Crystal & Space group & Case & Theory & Remark & Volume [Å³/atom] & observed \\
\hline
La$_8$P$_4$Se$_2$S & C2/m & -2.4% uniaxial strain along [010] & PBEsol & - & 27.5 & - \\
Cd$_3$Ag$_2$Au$_4$ & C2/m & -2.4% biaxial strain in the (010) plane & optB88-vdW & - & 19.2 & - \\
BiMgRbCl$_6$ & P312 & - & LDA & - & 29.1 & - \\
B$_5$AlN$_4$P$_2$ & R3 & - & PET-MAD-S 1.6 (machine-learned potential) & - & 8.9 & - \\
CoPt$_4$CrP & P4/mmm & - & HSE06 & doubtful & 14.7 & - \\
1T-tantalum(IV) sulfide & - & - & rev-vdW-DF2 & - & 19.2 & TaS2 (Fmm2): volume 35.06 Å³/atom (diffraction) \\
SnAlNi & F$\bar{4}$3m & - & mBEEF & - & 16.8 & - \\
AgRuF$_6$ & P$\bar{3}$1c & at 20 GPa & r²SCAN & - & 10.8 & - \\
FeMoV$_6$ & Pm$\bar{3}$ & - & SCAN+rVV10 & - & 13.0 & - \\
face-centered cubic tungsten & - & - & optB88-vdW & - & 16.4 & W (Im-3m): volume 15.85 Å³/atom (298 K, diffraction) \\
C4H5ClN2O4 & P21/c & at 3 GPa & HSE06+D3 & - & 9.0 & C4H5ClN2O4 (P21/c) at ambient pressure: volume 10.63 Å³/atom (294 K, diffraction) \\
2H-copper gallium oxide & - & +1% uniaxial strain along [0001] & MACE-MPA-0 (machine-learned potential) & - & 11.5 & unstrained CuGaO2 (R-3m): volume 11.32 Å³/atom (diffraction) \\